Simulation summary

monoclinic Sr3CdTa8O24 in Pm was studied in DFT-HSE06, where its volume equals 13.0 Å³ per atom.
Within r²SCAN+rVV10, Tl5BrF4 in P4 is found to have a volume of 22.7 Å³ per atom.
monoclinic CaC2-III was studied in DFT-r2SCAN, where its volume equals 16.1 Å³ per atom. Measurements on CaC2 (P-1) find a volume of 16.32 Å³/atom (diffraction).
Pb3ZrF10 in Cmcm was studied in PBE0, where its volume equals 14.7 Å³ per atom. As measured, Pb3ZrF10 (Cmcm) has a volume of 14.49 Å³/atom (diffraction).
Pb(OH)Cl in Pnma was studied in r²SCAN+rVV10, where its volume equals 17.1 Å³ per atom. In the lab, it shows a volume of 17.33 Å³/atom (diffraction).
Within r²SCANh, CsCl-type TlCl is found to have a volume of 28.3 Å³ per atom. Experimentally, it has a volume of 29.68 Å³/atom (diffraction).
Within DFT-r2SCAN, tetragonal Mn9Cu2Al5 in I4/mmm is found to have a volume of 13.8 Å³ per atom.
Within DFT-HSE06, rhombohedral Rb2CuC3 in R3m is found to have a volume of 28.7 Å³ per atom.
tetragonal RbAg2As in I41/amd was studied in DFT-r2SCAN, where its volume equals 33.0 Å³ per atom.
Within r²SCAN+rVV10, orthorhombic HgAuSBr in Pbcm is found to have a volume of 28.3 Å³ per atom.
monoclinic AgRuF4 in P21/c was studied in DFT-r2SCAN, where its volume equals 13.9 Å³ per atom.
Within r²SCAN+U+rVV10, Bi2MnGaO6 in C2/c is found to have a volume of 12.1 Å³ per atom.
Within DFT-r2SCAN, hexagonal SrCdSn in P-62m is found to have a volume of 29.2 Å³ per atom.
MgVSiO4 in Imma was studied in DFT-r2SCAN, where its volume equals 9.7 Å³ per atom.
Within DFT-r2SCAN, triclinic CsZnBrCl3 in P1 is found to have a volume of 35.7 Å³ per atom.
orthorhombic LuHfB8 in Cmmm was studied in DFT-r2SCAN, where its volume equals 9.5 Å³ per atom.
hexagonal V3SiB4 in P-6m2 was studied in DFT-r2SCAN, where its volume equals 9.2 Å³ per atom.
Within r²SCAN+U, triclinic Rb3NiO2(O2)2 in P-1 is found to have a volume of 19.8 Å³ per atom.
trigonal LiYbAlF6 in P-31c was studied in PBE0, where its volume equals 12.2 Å³ per atom.
triclinic LiFe(PO4)F in P-1 was studied in r²SCAN+U, where its volume equals 10.9 Å³ per atom.
Within DFT-r2SCAN, orthorhombic BaSr2IrO5 in Immm is found to have a volume of 15.2 Å³ per atom.
Within BEEF-vdW, tetragonal Be3P2 in I-42d is found to have a volume of 13.1 Å³ per atom.
Within DFT-PBE, tetragonal Mn2NiPd in I4/mmm is found to have a volume of 13.2 Å³ per atom.
Ti3Mo2Mn10Al5 in C2/m was studied in DFT-r2SCAN, where its volume equals 14.3 Å³ per atom.